Computed values

## BiSb3Te6 in R3m, +1.5% biaxial strain in the (0001) plane
PBE+D3(BJ) results
mean atomic volume: 32.4 A^3/atom

## K2SrH2Cl2 in No. 123, at p = 4 GPa
PBE+D3(BJ) results
mean atomic volume: 23.7 A^3/atom

## siderite (FeCO3) in No. 167, uniaxially strained by +1.5% along [1-100]
r²SCAN results
mean atomic volume: 9.6 A^3/atom
experiment: unstrained FeCO3 (R-3c): volume 9.75 Å³/atom (diffraction)

## FeCo2 in No. 160, +3% (10-10) biaxial strain
SevenNet-l3i5 (machine-learned potential) results
mean atomic volume: 12.2 A^3/atom

## cubic NaBH4 in No. 216
CHGNet 0.3.0+D3(BJ) (machine-learned potential) results
mean atomic volume: 8.8 A^3/atom

## SnGe in No. 51, uniaxially strained by +1.6% along [100]
GFN1-xTB (tight binding) results
mean atomic volume: 28.4 A^3/atom

## Rb2PtCl4 in No. 123
PET-OMAD-S (machine-learned potential) results
mean atomic volume: 31.6 A^3/atom

## SiO2 in No. 20
GGA-PBE results
mean atomic volume: 15.7 A^3/atom
experiment: volume 15.08 Å³/atom (diffraction)

## In3Ga2Sb5 in R3m
LDA results
mean atomic volume: 31.4 A^3/atom

## NiCu in No. 65
MEAM (force field) results
mean atomic volume: 11.4 A^3/atom

## Ga2S2Te in I41md
SevenNet-0 (machine-learned potential) results
mean atomic volume: 27.1 A^3/atom

## CdGeO3 in No. 167, -1% (0001) biaxial strain
GGA-PBEsol results
mean atomic volume: 10.3 A^3/atom
experiment: unstrained CdGeO3 (C2/c): volume 13.41 Å³/atom (diffraction)

## alpha-Fe, +3% (001) biaxial strain
WC results
mean atomic volume: 11.2 A^3/atom
experiment: unstrained Fe (Im-3m): volume 11.64 Å³/atom (10 K, diffraction)

## hexagonal CdS, at p = 3 GPa
rev-vdW-DF2 results
mean atomic volume: 24.9 A^3/atom
experiment: CdS (P63mc) at ambient pressure: volume 25.12 Å³/atom (diffraction)

## MgZnO2 in No. 123, +0.75% (001) biaxial strain
PET-OMAD-S (machine-learned potential) results
mean atomic volume: 9.6 A^3/atom

## CoNi6Cu in P4/mmm, -1.6% uniaxial strain along [001]
GGA-PBEsol results
mean atomic volume: 10.4 A^3/atom